NbVF6 [P-1] was studied in r²SCAN, where its largest atomic moment equals 2.11 μB, its magnetisation equals 0.40 T and its lead of parallel spins over the best other order equals 5 meV per magnetic atom.
Within PBEsol, a 0.92 µm GaAs film with a doping density of 1 × 10^15 cm^-3 is found to have an energy above the binaries of 0.0 meV per atom.
Within HSE06, with the vacuum from r²SCAN+rVV10, the (10-14) surface of calcite-type GaBO3 [R-3c] (against: GaAs) is found to have an ionisation energy by HSE06 of 9.34 eV and an electron affinity by HSE06 of 2.99 eV.
Pt2CuGa [Fm-3m] was studied in PBE, where its formation energy equals -0.42 eV per atom.
Within r²SCAN, CuGaCl4 [P-42c] (gap: HSE06, wavelength: 193, thickness: 500) is found to have a calculated Kane energy of the transition across the least direct gap of 0.02 eV.
Within r²SCAN+rVV10, BiTlF8 [P-1] is found to have a density-of-states mass of the electrons of 1.13 mₑ, an electron mass in the lightest direction of 0.86 mₑ, an electron mass in the heaviest direction of 1.46 mₑ, an electrons' distance to the next band at their edge of 3.28 eV, a density-of-states mass of the holes of 14.59 mₑ and a hole mass in the lightest direction of 3.75 mₑ.
Al4SiO4 [Cmc21] was studied in r²SCAN, where its density equals 2.38 g/cm³, its energy above competing phases equals 191 meV/atom and its cohesive energy equals 5.64 eV/atom.
Within PBE, the (103) surface of Pt2CdZn [P4/mmm] is found to have a surface energy of 1.22 J/m².
Au/Pd(100) (ε = −2%, T = 320 K, F = 0.15 ML/s) was studied in VASP (PBE), where its descent barrier equals 0.488 eV, its log10 of the islands per cm² equals 12.67, its seed left bare at 1 ML equals 5.21 % and its atoms swapped into the seed equals 0.0 %.
Within r²SCAN, the (0001) surface of Ag3Hg3Sn4O12 [P-62m] (another cut) is found to have a surface energy of 1.71 J/m².
Within r²SCAN, lithium molybdate [I-42d] is found to have a magnetic moment of 0.00 μB per atom.
CuGaI2 [P3m1] was studied in HSE06+D3, where its formation energy equals -0.24 eV per atom.
The (110) surface of YbNi2B2C [I4/mmm] (no spin) was studied in r²SCAN, where its surface energy equals 1.92 J/m².
TlBF6 [Pnma] was studied in G₀W₀@r²SCAN, where its calculated band gap by G0W0 equals 6.29 eV.
a ZnIr2Zr(111) slab [Fm-3m] was studied in r²SCAN, where its surface energy equals 2.57 J/m².
IrNiLa2 [Fm-3m] was studied in r²SCAN, where its formation energy equals -0.45 eV per atom.
Within HSE (25% exact exchange, 33% in cubic BN) defect energies in mass action, beryllium-doped BP with a dopant concentration of 10^19.6 cm⁻³, annealed at 700 °C after growth at 1100 °C, an anion share of 0.5 and a hydrogen partial pressure of 10^−1 bar is found to have a log10 of the holes per cm³ of 19.60, a log10 of the solubility per cm³ of 18.77 and a supersaturation of 0.467 eV.
The (10-10) surface of PdAuSn2 [P-3m1] was studied in learned potential, on a structure that it relaxed and DFT didn't, where its adsorption energy of C by a learned potential, on a structure that it relaxed and DFT didn't equals 4.46 eV, its adsorption energy of CH3 by a learned potential, on a structure that it relaxed and DFT didn't equals 0.63 eV and its adsorption energy of C less that of CH3 by a learned potential, on a structure that it relaxed and DFT didn't equals 3.83 eV.
SnBaI4 [C2/m] was studied in HSE06+D3, where its calculated least direct gap equals 2.91 eV, its density equals 4.85 g/cm³ and its energy above competing phases equals 75 meV/atom.
Experimentally, Li2O2 (P63/mmc) has an optical gap of 3.0 eV (powder, 295 K, UV/Vis diffuse reflectance). Föppl-structure lithium peroxide was studied in HSE06, where its calculated band gap equals 4.44 eV.
cubic dizirconium carbide [Fd-3m] was studied in r²SCAN, where its magnetic moment equals 0.00 μB per atom.
Within VASP (PBEsol with hybrid band edges), Si, doped with 10^19.23 cm⁻³ B, grown at 900 °C (remark: an upper limit) is found to have a log10 of the compensating charge per cm³ of 12.
Within HSE06, Na3LiC2O6 [C2/m] is found to have a calculated band gap of 6.32 eV.
Within HSE06, with the vacuum from r²SCAN+rVV10, the (001) surface of Tl2Cu2SiS4 [Ibam] is found to have an ionisation energy by HSE06 of 4.23 eV and an electron affinity by HSE06 at the most stable face of 2.44 eV.